## ZrS2Br2 (space group C2/m, No. 12)
PET-OMat-S+D3(BJ) (machine-learned potential) results
V/N: 25.6 Å³/atom

## Cr-Cu compound CrCu5 (space group Cmmm, No. 65)
r2SCAN+rVV10 results
remark: not the ground state
V/N: 11.9 Å³/atom

## rubidium lithium tungsten oxide RbLiWO4 (space group I-4, No. 82), -1.2% uniaxial strain parallel to [001]
PET-OMAD-S (machine-learned potential) results
V/N: 18.4 Å³/atom

## RbIBr2 (rubidium dibromoiodide) (space group R-3m, No. 166)
HSE results
V/N: 39.9 Å³/atom

## hexagonal magnesium diboride, +1.5% uniaxial strain parallel to [11-20]
r²SCAN results
V/N: 9.7 Å³/atom
measured: unstrained MgB2 (P6/mmm): volume 9.68 Å³/atom (diffraction)

## beta-GaS (space group P63/mmc), started as P63/mmc
r2SCAN+D4 results
V/N: 21.5 Å³/atom
measured: volume 21.57 Å³/atom (diffraction)

## Ta10VCr (space group C2/m)
r²SCAN results
V/N: 17.2 Å³/atom

## Si4C3Ge (space group P-43m, No. 215), 3 GPa
LAK results
V/N: 12.7 Å³/atom

## Ti2VMoSi4 (space group Pmm2)
r²SCAN results
V/N: 14.3 Å³/atom

## calcium indium nitride Ca3InN (space group Pm-3m, No. 221)
r²SCAN results
V/N: 23.9 Å³/atom

## NbIr4 (space group I4/m)
HSE results
V/N: 14.6 Å³/atom

## BAl4AsSb4 (space group R3m, No. 160)
PET-OMAD-S (machine-learned potential) results
V/N: 26.0 Å³/atom

## CSi5 (space group P2/m, No. 10)
r²SCAN results
V/N: 16.5 Å³/atom

## C38-type manganese aluminum germanide
r2SCAN+rVV10 results
V/N: 14.7 Å³/atom
measured: volume 15.15 Å³/atom (diffraction)

## BaAg2GeS2Te2 (space group C2)
SCAN+rVV10 results
V/N: 27.4 Å³/atom

## lanthanum gold silicide LaAu2Si2 (space group I4/mmm, No. 139)
GGA-PBEsol results
V/N: 19.0 Å³/atom
measured: volume 19.15 Å³/atom (diffraction)